Within MACE-MPA-0 (machine-learned potential), SnSrO₃ (Imma, #74) (uniaxial strain ε = +2.4% along [010]) is found to have a volume of 13.9 Å³ per atom. Experiment gives unstrained SnSrO3 (Pnma) a volume of 13.13 Å³/atom (diffraction). Within HSE12s, MnNb₈ (I4/mmm, #139) is found to have a computed band gap of 0.00 eV.